DFT results

compound & space group & system & theory & calculated bandgap energy [eV] & experiment \\
\hline
InAlS$_{2}$Se & Cmc2$_{1}$ & - & HSE06+D3 & 2.67 & - \\
Nb$_{2}$Ni$_{3}$Al & P6$_{3}$/mmc & - & GGA-PBEsol & 0.00 & - \\
Nb$_{2}$V$_{3}$Mo$_{2}$(10-11) & R-3m & 11.2 Å film & MVS & 0.00 & - \\
ScHf3Pt2 & Pmc21 & (010) surface, 8.1 Å film & HSE & 0.00 & - \\
Rh2Ir3Pt3 & C222 & - & r²SCAN & 0.00 & - \\
CuIrS$_{2}$(1 0 0) & P2/m & 17.7 Å film & vdW-DF2 & 0.42 & - \\
Ba$_{3}$LaIn$_{4}$ & P4/mmm & - & HSEsol & 0.00 & - \\
Ru$_{2}$RhAl$_{3}$(10-10) & P-3m1 & 10.9 Å film & mBEEF & 0.00 & - \\
NaCrSe2 & R3m & (11-20) surface, 7.4 Å film & HSE03 & 0.89 & - \\
TiPdIn & P63/mmc & (10-10) surface, 12.0 Å film & HSE & 0.00 & - \\
Fr2ZnCdSb2 & Amm2 & - & HSE & 0.36 & - \\
Mo2RuCu & P4mm & (110) surface, 6.7 Å film & HSE & 0.00 & - \\
SrMg$_{2}$Sb$_{2}$O$_{8}$ & P-3 & - & r²SCAN & 2.96 & - \\
InSbSe$_{2}$(11-20) & R-3m & 18.7 Å film & HSE & 0.00 & - \\
α-cesium perrhenate(0 0 1) & - & 14.7 Å film & r²SCAN & 4.50 & - \\
La$_{8}$Ag$_{2}$Al(0 1 0) & C2/m & 7.7 Å film & BLYP & 0.00 & - \\
LaYSc2O6 & Pmn21 & - & GGA-PBEsol & 4.18 & - \\
Cs2ThI2Br4 & I4/mmm & - & HSE & 4.72 & - \\
Ni$_{2}$Se$_{3}$(10-11) & R-3c & 7.5 Å film & AM05 & 0.00 & - \\
Nb2Mn2Ni2AlGa & P-4m2 & - & HSE12 & 0.00 & - \\
BaPt$_{2}$Al$_{2}$(1 0 0) & P4/nmm & 8.9 Å film & r²SCAN & 0.00 & - \\
HgBiAs(11-20) & R3m & 4.0 Å film & SG4 & 0.00 & - \\
silver indium telluride(11-20) & P3m1 & 6.8 Å film & GGA-PBEsol & 0.80 & bulk AgInTe2 (I-42d): band gap = 1.0 eV \\
CaCuPtGe$_{2}$(1 0 0) & I-4m2 & 8.4 Å film & OFR2 & 0.00 & - \\
Pb$_{4}$SnSe$_{2}$Te$_{3}$(0 1 0) & Imm2 & 9.5 Å film & r²SCAN & 0.91 & - \\
Sr$_{6}$Ca$_{6}$SnSi$_{5}$ & P-6 & - & HSE & 0.37 & - \\
CuHfP$_{2}$(1 0 1) & P4/nmm & 9.9 Å film & HSEsol & 0.00 & - \\
Zn2SSe & I-42d & - & HSE12s & 2.94 & - \\
InBiTe$_{2}$(11-20) & R3m & 6.6 Å film & HSE & 0.82 & - \\
Sr$_{2}$Ag$_{2}$ZrSe$_{4}$S & Cm & - & BLYP & 0.23 & - \\
titanium ditelluride & R-3m & - & HSE06+D3(BJ) & 0.00 & TiTe2 (P-3m1): band gap = 0 eV (metallic, no gap) \\
Zr$_{2}$Ga(11-20) & P6$_{3}$/mmc & 9.6 Å film & HSE & 0.00 & bulk Zr2Ga (C16, I4/mcm): band gap = 0 eV (a metal, no gap) \\